compound	space group	case	method	remark	result	experimental value
monoclinic ordered In₀.₂₅Ga₀.₇₅P(0 1 0)	#8	5.9 Å slab	PBE0@PBE	-	calculated smallest direct gap 2.020 eV	-
orthorhombic SnGeSi(1 0 0)	#44	6.2 Å layer with hydrogen surface passivation	DFT (PBEsol)	-	calculated band gap 1.17 eV	-
rock-salt InN	#225	-	DFT (PBEsol)	-	volume 12.5 Å³ per atom	InN (P63mc): volume 15.39 Å³/atom (diffraction)
monoclinic ordered Mg₀.₂Cd₀.₆Zn₀.₂Te	#8	neutral Mg-on-Cd antisite defect (site 2 of 3), simulation box of 30 atoms	HSE06@PBE	-	calculated widest gap near the Fermi level 2.034 eV; calculated gap between filled and empty levels 2.034 eV	-
monoclinic Ti₃CrN₄	#12	-	SevenNet-0 (machine-learned potential)	-	shear modulus (Hill average) 102.9 GPa; Young's modulus (Hill average) 269.6 GPa; Poisson's ratio (Hill average) 0.310; longitudinal speed of sound in a polycrystal 8.190 km/s; transverse speed of sound in a polycrystal 4.299 km/s; elastic Debye temperature 678.7 K	-
B20 MnSi(0 0 1)	#198	6.8 Å slab	DFT (PBE)	-	density of states within about 0.2 eV of the Fermi level 0.591 states/eV per atom; spin polarisation near the Fermi level -33.78 %; largest spin moment on one atom 2.721 μB	-
Fe	Fm-3m	-	DFT (PBEsol)	doubtful	Poisson's ratio (Hill average) 0.251; longitudinal speed of sound in a polycrystal 7.803 km/s; transverse speed of sound in a polycrystal 4.500 km/s; elastic Debye temperature 693.8 K	Fe (Im-3m): Poisson's ratio 0.293 (293 K), longitudinal speed of sound 5.9 km/s (isotropic material); Fe (bcc, Im-3m): transverse speed of sound 3.1 km/s (298 K); Fe (α, Im-3m): Debye temperature 470 K (bulk)
beta-Si3N4	P63/m	(0001) surface, 5.9 Å film	PBE0@PBE	-	electron affinity 3.05 eV	Si3N4 (amorphous): electron affinity 2.1 eV
rock-salt ScBi(1 1 0)	-	8.4 Å slab	revPBE	doubtful: it includes the strain energy of another functional's geometry	surface energy 0.77 J/m²	-
FePt	R-3m	(11-20) surface, 5.4 Å film	DFT (PBEsol)	-	surface energy 2.30 J/m²	-
HgCd2S2Se	P3m1	Mn substituting for Cd (next to 4 S), 1 in 8	DFT (PBE)	-	lattice constant a 4.251 Å; lattice constant c 10.42 Å; mean distance from the doped site to its 4 nearest neighbours 2.447 Å; change in volume per atom -1.633 %	-
ZrGeO4	C2/m	(100) surface, 11.2 Å film	DFT (PBEsol)	-	ionization potential 6.80 eV	-
triclinic GeSi₅	#2	neutral interstitial Si, Si-rich limit, 24-atom supercell	DFT (PBE)	doubtful	defect formation energy 3.27 eV	-
monoclinic MgGeO₃(1 0 0)	#12	6.2 Å slab	RPBE	-	surface energy 0.19 J/m²	-
monoclinic Al₂GeSiO₇(0 1 0)	#8	11.8 Å slab	DFT (PBE)	-	calculated smallest direct gap 3.035 eV	-
Ruddlesden–Popper Ba₃Zr₂O₇	-	-	DFT (PBE)	-	calculated widest gap near the Fermi level 3.166 eV; calculated gap between filled and empty levels 3.166 eV	-
NiSbSe	P213	(001) surface, 6.0 Å film	DFT (PBEsol)	-	surface energy 0.66 J/m²	-
orthorhombic Ga₂ScAlP₄	#24	-	DFT (PBE)	doubtful: it includes the strain energy of another functional's geometry	energy of formation -0.57 eV per atom	-
FeB-type TiSi	Pnma	(100) surface, 6.5 Å film	DFT (PBE)	doubtful	density of states within about 0.2 eV of the Fermi level 0.577 states/eV per atom	-
rhombohedral ordered In₀.₅Ga₀.₅AlO₃	#146	-	DFT (PBE)	-	lattice constant a 5.083 Å; lattice constant c 13.58 Å; density 5.485 g/cm³; mean distance to the nearest neighbour 1.939 Å; mean distance from Al to its 6 nearest neighbours 1.960 Å	-
triclinic ordered Sb₂Se₀.₅STe₁.₅	#1	-	DFT-LDA	doubtful: it includes the strain energy of another functional's geometry	energy of formation -0.15 eV per atom	-
orthorhombic ordered CuCl₀.₅I₀.₅(0 1 0)	#26	7.0 Å slab	PBE+D3(BJ)	-	calculated band gap 1.66 eV	-
orthorhombic NiGe	Pnma	(010) surface, 3.5 Å film	PBE+rVV10L	-	work function 4.89 eV	-
rhombohedral Ti₈C₅	#166	-	DFT (PBE)	-	lattice constant a 6.133 Å; lattice constant c 14.87 Å	a = 6.115, c = 14.9 Å (trigonal ordered)